Mg2SSe (P3m1) by GGA-PBEsol => lowest q = 0 optical phonon frequency ν_opt (minus sign if imaginary) 69.00 cm^-1, mean clamped-ion dielectric constant 4.434
Pb2TiSnO6 (Pmm2), -0.75% biaxial strain in the (100) plane by GGA-PBE => hole conductivity effective mass (directional harmonic mean) 0.599 m_e, strain energy per atom 1.009 meV per atom, mean in-plane stress (negative in compression) -1.327 GPa
Al2AgCo (P4/mmm) by GGA-PBEsol => lowest q = 0 optical phonon frequency ν_opt (minus sign if imaginary) 90.99 cm^-1
NiCuFe2 (P3m1) by LAK (remark: doubtful: it includes the strain energy of another functional's geometry) => formation enthalpy 0.11 eV atom⁻¹
Pb2Cs2Cl3Br3 (P-4m2) by HSE => computed smallest direct gap 2.735 eV; vs lab value: CsPbBr1.5Cl1.5 (alloy, Pnma): band gap 2.72 eV
FeMnBr4, free-standing 2D crystal, +4% uniaxial strain in its plane, at right angles to a shortest lattice vector, other dimensions held by DFT-LDA => net spin moment 1.50 μ_B/atom
W2Ta3C5 (R-3m), -1.5% biaxial strain in the (0001) plane by GGA-PBEsol => strain energy per atom 10.12 meV per atom, mean in-plane stress (negative in compression) -10.17 GPa
SnSiO4 (Cmmm), on the lattice of GeSiO4 by GW (G₀W₀@PBE) => computed smallest direct gap 6.727 eV